In the lab, Li2Se (Fm-3m) shows a = 6.02 Å (anti-fluorite, 298 K). When antifluorite Li2Se (Fm-3m) is calculated with vdW-DF-cx, the unit-cell edge length a is 6.002 Å. Experimentally, SrBi2O6 (P-31m) has a = 5.541, c = 5.34 Å (diffraction). When SrBi2O6 (P-31m) is calculated with HSE06+D3, the unit-cell edge length a is 5.514 Å and the c-axis lattice parameter is 5.258 Å. In experiments on Fe2As (P4/nmm), a = 3.634, c = 5.985 Å (Cu2Sb type). We ran B3LYP on Fe2As (P4/nmm) and found that its unit-cell edge length a is 3.963 Å and its c-axis lattice parameter is 5.808 Å. Measurements on TiRu2Si (Fm-3m) find a = 5.96 Å (L2_1, powder, XRD Rietveld refinement). We ran vdW-DF-cx on full-Heusler TiRu2Si and found that its unit-cell edge length a is 5.950 Å. In experiments on Ag (Fm-3m), a = 4.09 Å (fcc, in calcined multiphase oxide composite powder, XRD Rietveld refinement). When Ag (Fm-3m) is calculated with BEEF-vdW, the unit-cell edge length a is 4.212 Å. In experiments on Li2CO3 (C2/c), a = 8.345, b = 4.975, c = 6.16 Å (4 K, neutron powder diffraction, on the paper's own axes). When zabuyelite (Li2CO3) (C2/c) is calculated with hybrid DFT (HSE06), the unit-cell edge length a is 8.287 Å, the lattice parameter b is 4.962 Å, the c-axis lattice parameter is 6.262 Å and the unit cell parameter beta is 114.10 °. In experiments on Fe3Si (Fm-3m), a = 5.67 Å (gupeiite). We ran OFR2 on Fe3Si (Fm-3m) and found that its unit-cell edge length a is 5.541 Å. Experiment gives NaB15 (Imma) a = 5.847, b = 10.298, c = 8.415 Å (diffraction, on the paper's own axes). We ran SCAN on NaB15 (No. 74) and found that its unit-cell edge length a is 5.822 Å, its lattice parameter b is 10.238 Å and its c-axis lattice parameter is 8.395 Å. Experimentally, LiZnNbO4 (P4322) has a = 6.08, c = 8.399 Å (diffraction). We ran r²SCAN0 on tetragonal spinel lithium zinc niobate and found that its unit-cell edge length a is 6.043 Å and its c-axis lattice parameter is 8.326 Å. As measured, Bi4Si3O12 (I-43d) has a = 10.3 Å (eulytite, neutron diffraction). When eulytite (bismuth orthosilicate) is calculated with revPBE, the unit-cell edge length a is 10.587 Å. Experimentally, Ir2Ce (Fd-3m) has a = 7.571 Å (C15 Cu2Mg type). We ran DFT (PBEsol) on C15 Laves phase Ir2Ce and found that its unit-cell edge length a is 7.527 Å. In the lab, TiRh3 (Pm-3m) shows a = 3.815 Å (77.5 to 80 at% Rh, annealed 600 to 1630 C). When TiRh3 (Pm-3m) is calculated with vdW-DF2, the unit-cell edge length a is 3.947 Å. When Lu2O3 (Ia-3) is measured, a = 10.39 Å (D5_3 (bixbyite type), diffraction). When cubic lutetium sesquioxide is calculated with r²SCANh, the unit-cell edge length a is 10.355 Å. In experiments on ScF3 (Pm-3m), a = 4.011 Å (ReO3 type, 298 K). We ran rev-vdW-DF2 on cubic scandium(III) fluoride and found that its unit-cell edge length a is 4.043 Å. As measured, Ba3MgTa2O9 (P-3m1) has a = 5.774, c = 7.094 Å (1:2 ordered hexagonal perovskite). We ran DFT (PBE) on Ba3MgTa2O9 (P-3m1) and found that its unit-cell edge length a is 5.825 Å and its c-axis lattice parameter is 7.157 Å. When CuAlSe2 (I-42d) is measured, a = 5.617, c = 10.922 Å (diffraction). We ran OFR2 on chalcopyrite copper aluminum selenide (No. 122) and found that its unit-cell edge length a is 5.556 Å and its c-axis lattice parameter is 11.000 Å. Experiment gives LuNi2B2C (I4/mmm) a = 3.463 Å (298 K). We ran HSEsol on lutetium nickel borocarbide (No. 139) and found that its unit-cell edge length a is 3.437 Å and its c-axis lattice parameter is 10.312 Å. Experimentally, Pt2Pr (Fd-3m) has a = 7.709 Å. We ran DFT-LDA on C15 Pt2Pr and found that its unit-cell edge length a is 7.673 Å. Experimentally, Ru2MnSi (Fm-3m) has a = 5.887 Å (L21, 298 K). We ran optB86b-vdW on Heusler Ru2MnSi (Fm-3m) and found that its unit-cell edge length a is 5.882 Å. Measurements on Nb4GaS8 (F-43m) find a = 10.02 Å (X-ray diffraction). We ran DFT (PBE) on lacunar spinel Nb4GaS8 and found that its unit-cell edge length a is 10.067 Å. In the lab, MgO (Fm-3m) shows a = 4.212 Å (powder, 298 K, fine-grained sample, X-ray camera). When rock salt magnesium monoxide is calculated with DFT-LDA, the unit-cell edge length a is 4.160 Å. In the lab, AuAgTe4 (P2/c) shows b = 4.478 Å (X-ray structure refinement, on the paper's own axes). When sylvanite AuAgTe4 is calculated with vdW-DF-cx, the unit-cell edge length a is 8.863 Å, the lattice parameter b is 4.370 Å, the c-axis lattice parameter is 10.169 Å and the unit cell parameter beta is 124.43 °. Experiment gives OsTe2 (Pa-3) a = 6.38 Å (C2 (pyrite type), diffraction). When pyrite-type osmium ditelluride is calculated with r²SCAN-L, the unit-cell edge length a is 6.468 Å. Experiment gives MnFe2Si (Fm-3m) a = 5.685 Å (polycrystal, 295 K, X-ray diffraction). When full-Heusler MnFe2Si is calculated with optB88-vdW, the unit-cell edge length a is 5.588 Å.